According to AM05, Ir₃Fe in Fmmm, orthorhombic has a magnetic moment per atom of 0.66 μ_B/atom. At the LDA level, DyNaS₂ in R3̄m, rhombohedral shows a magnetic moment per atom of 1.25 μ_B/atom. According to r2SCAN, Pt₂Ir₃Gd in Cmmm, orthorhombic has a magnetic moment per atom of 1.15 μ_B/atom. According to HSE06, VCo in Pm3̄m, cubic has a magnetic moment per atom of 1.01 μ_B/atom. At the AM05 level, Al₃FeTi₂ in R3̄m, rhombohedral shows a magnetic moment per atom of 0.21 μ_B/atom. At the r²SCAN+rVV10 level, Ni5Sn in Cmmm shows a magnetic moment per atom of 0.33 μ_B/atom. According to r²SCAN+SOC, NiCo₃ in Pm3̄m, cubic (external pressure of 6 GPa) has a magnetic moment per atom of 1.54 μ_B/atom. At the HSE06 level, AgMoFr₂Br₆ in Fm3̄m, cubic shows a magnetic moment per atom of 0.30 μ_B/atom. According to LDA, CdZn₂Ti₃ in Cmmm, orthorhombic (in the Ti₃Zn₂Ga lattice) has a magnetic moment per atom of 0.00 μ_B/atom. At the r²SCAN+SOC level, cubic perovskite SrFeO3 in Pm-3m shows a magnetic moment per atom of 0.78 μ_B/atom. Experimentally, SrFeO3 (Pm-3m) has a saturation moment per atom of 0.7 μB (in a saturating field, 4 K, pulsed-field magnetization along [111]). According to HSE06, NiPt in C2/m has a magnetic moment per atom of 0.58 μ_B/atom. Experiment gives Ni0.5Pt0.5 (alloy, Fm-3m) a saturation moment per atom of 0.22 μB (average moment per atom). At the HSE06 level, epsilon-Mn₄N (under uniaxial strain of +1.5% in the [001] direction, other dimensions fixed) shows a magnetic moment per atom of 3.10 μ_B/atom. Experiment gives unstrained Mn4N (ε, Pm-3m) a saturation moment per atom of 0.23 μB (extrapolated to 0 K). According to LDA, AlMn₂V in I4/mmm, tetragonal (remark: doubtful) has a magnetic moment per atom of 0.97 μ_B/atom. When AlMn2V (Fm-3m) is measured, the net moment is 0.485 μB/atom (at 5 K, by magnetisation measurements). At the HISS level, PbFe in Cmmm, orthorhombic shows a magnetic moment per atom of 1.48 μ_B/atom. At the r2SCAN level, PtFe in P4/nmm, tetragonal (remark: doubtful: it relaxed to a cell whose proportions differ from the given one's by over 8%) shows a magnetic moment per atom of 1.75 μ_B/atom. Experimentally, PtFe (P4/mmm) has a saturation moment per atom of 1.7 μB (magnetization). According to PBEsol, Ta5Fe in P4/mmm has a magnetic moment per atom of 0.06 μ_B/atom. At the r2SCAN level, PtFe₃N in Pm3̄m, cubic shows a magnetic moment per atom of 1.75 μ_B/atom. Measurements on it find a saturation moment per atom of 1.58 μB (fcc). At the rVV10 level, CoNiS₂ in P4̄m2, tetragonal (uniaxially strained by +1% along [100]) shows a magnetic moment per atom of 0.00 μ_B/atom. At the vdW-DF2 level, VZrBr₆ in P3̄1m, trigonal shows a magnetic moment per atom of 0.00 μ_B/atom. At the optB88-vdW level, Ag₄TiY in Cmmm, orthorhombic shows a magnetic moment per atom of 0.17 μ_B/atom. According to r2SCAN, B19 AuTi martensite (+1% isotropic strain within the (001) plane) has a magnetic moment per atom of 0.58 μ_B/atom. At the r2SCAN level, MnPdLaGe₂ in I4̄m2, tetragonal (external pressure of 20 GPa) shows a magnetic moment per atom of 0.80 μ_B/atom. According to PBEsol+SOC, CuAu-I-type MnPt (+2.25% (110) biaxial strain, out-of-plane dimension fixed) has a magnetic moment per atom of 0.00 μ_B/atom. According to r2SCAN, Mn₃Cd₅Se₄Te₄ in R3m, rhombohedral (in the Cd₅Zn₃Se₄Te₄ lattice) has a magnetic moment per atom of 0.94 μ_B/atom. At the LDA level, PbVO₂ in R3̄m, rhombohedral (uniaxially strained by -1% along [112̄0]) shows a magnetic moment per atom of 0.45 μ_B/atom. At the mBEEF level, NiVBaSb₂ in I4̄m2, tetragonal shows a magnetic moment per atom of 0.31 μ_B/atom. According to HSE06, MnRh2Ti in Fm-3m (on the lattice of MnRh2Ga) has a magnetic moment per atom of 1.25 μ_B/atom. According to PBEsol, Gd2BiO2 in I4/mmm (+2% biaxial strain in the (001) plane) has a magnetic moment per atom of 2.79 μ_B/atom. According to HISS, CoLi₃O₄ in Cmmm, orthorhombic (in the Li₃IrO₄ lattice) has a magnetic moment per atom of 0.25 μ_B/atom. At the r2SCAN level, NbBiFe₂O₆ in R3, rhombohedral shows a magnetic moment per atom of 0.80 μ_B/atom. At the HSEsol level, L10 MnPd in P4/mmm (+3% uniaxial strain along [001]) shows a magnetic moment per atom of 0.00 μ_B/atom. According to HLE17, MoTiS₂Te₂ in P6̄m2, hexagonal has a magnetic moment per atom of 0.01 μ_B/atom.